DFT results

| compound | space group | case | expt. | theory | result |
|---|---|---|---|---|---|
| GeO2 (germania) | Ima2 | - | GeO2 (P42/mnm): volume 9.21 Å³/atom (diffraction) | PBEsol | volume 19.2 Å³/atom |
| Sc3FeC4 | Immm | - | - | PET-OMat-S (machine-learned potential) | formation energy -0.49 eV atom⁻¹ |
| PbSnSeTe | R3m | - | - | HSE06 | calculated E_g (direct) 0.394 eV |
| Ba2ZrSnO6 | P4/mmm | - | - | rigid-ion Morse (force field) | c44 89.40 GPa |
| wurtzite BP | P63mc | - | BP (F-43m): Debye temperature 950 K (calorimetric, T→0 limit from published cryogenic heat capacities) | r2SCAN | S-wave velocity of the polycrystalline material 7.682 km/s; Debye characteristic temperature from elastic data 1105 K |
| Ba2ScTaO6 | P4/mmm | biaxially strained by -1.2% in the (001) plane | - | PBE | wavenumber of the lowest-lying optical phonon at the Brillouin zone centre (negative if imaginary) 32.40 cm^-1 |
| AuCuO4Br2 | - | two-dimensional (2D) nanosheet | - | HSE06 | calculated band gap 1.56 eV |
| TiFe6Ge6 | P6/mmm | - | - | LDA | net magnetic moment μ 0.64 μ_B/atom |